Simulation summary

Al1 As4 Ga2 In1 in Amm2, no. 38 / DFT-r2SCAN / volume: 24.2 Å^3/atom
In4 Pd1 Pt7 in P-1, no. 2 / SevenNet-0 (machine-learned potential) / volume: 17.2 Å^3/atom
Be1 Se2 Zn1 in I-42d, no. 122 / DFT-r2SCAN / volume: 19.8 Å^3/atom
Ba1 Sr2 Zn1 in P4/mmm, no. 123 / DFT-r2SCAN / volume: 43.9 Å^3/atom
Bi1 Ga1 in Fm-3m, no. 225 / r²SCAN+rVV10 / volume: 25.7 Å^3/atom
C3 Ge1 Si4 in I-42m, no. 121, under an applied pressure of 2.5 GPa / DFT-PBEsol / volume: 12.3 Å^3/atom
PS2 in C2 / rVV10 / volume: 23.3 Å^3/atom
N5 Sc1 Y4 in I4/m, no. 87 / PET-MAD-S 1.6 (machine-learned potential) / volume: 14.1 Å^3/atom
CaAuO2 in C2/m / r²SCAN+D3(BJ)-ATM / volume: 13.9 Å^3/atom
Cu1 Pt1 Ru1 Ti1 in Pmmm, no. 47 / DFT-PBEsol / volume: 13.6 Å^3/atom
Ge2 Hf1 O8 Zr1 in Cm, no. 8, under an applied pressure of 15 GPa / DFT-HSE06 / volume: 11.4 Å^3/atom
Ti2Pt2GeC in R3m / rev-vdW-DF2 / volume: 16.2 Å^3/atom
Cu1 Te4 Zn3 in P-43m, no. 215 / DFT-HSE06 / volume: 28.0 Å^3/atom
Co3 Ni1 Si8 in Pm-3m, no. 221, under biaxial strain of +4.5% in the (110) plane / HISS / volume: 12.8 Å^3/atom
tetragonal GeP / DFT-HSE06 / volume: 17.7 Å^3/atom; vs measured: GeP (C2/m): volume = 20.75 Å³/atom (90 K, diffraction)
Au2 Ba1 Cd1 Zn1 in F222, no. 22 / DFT-r2SCAN / volume: 24.4 Å^3/atom